crystal  symmetry  system  measured  method  result
Mg3As2  Ia-3  no spin  Mg3As2 (cubic, Ia-3): density = 3.148 g/cm³ (298 K)  r2SCAN+rVV10  density ρ 3.16 g cm⁻³; E_coh per atom 3.09 eV per atom
MgNb3O6  P6322  -  -  r2SCAN  rigidity modulus 93 GPa; Young modulus 229 GPa
BeAl2SnN4  Pmc21  -  -  HSEsol  E_f -1.00 eV per atom
I2Lu2STe  P21/m, no. 11  -  -  HSE06  E_f -1.76 eV per atom
delafossite CuRhO2  R-3m  -  band gap = 1.9 eV (3-layer polytype, powder, absorption edge in diffuse reflectance)  HSE06  calculated band gap 2.25 eV
Li2MgSiTe4  I-4, no. 82  -  -  derived from HSE06, and from the study of doping limits (r2SCAN+rVV10, against HSE06's band edges)  width of the Fermi-level window between the doping limits 0.71 eV
(210)-oriented lithium oxide surface  P42/mnm, no. 136  -  -  r2SCAN  surface energy per unit area 0.89 J/m^2
BiCNb2  P-3m1, no. 164  -  -  r2SCAN  rigidity modulus 40 GPa; Young modulus 100 GPa
Cs2F10K2Mg3  I4/mmm, no. 139  -  -  r2SCAN  bulk modulus B0 50 GPa
AlCaCu  Imma, no. 74  -  -  r2SCAN  E_f -0.26 eV per atom
LiMgCd3InO6  C2/c  -  -  r2SCAN  calculated band gap 1.47 eV
(01-15)-oriented B4Hf2N4Zr5 surface  R-3m, no. 166  -  -  r2SCAN  work function φ 3.34 eV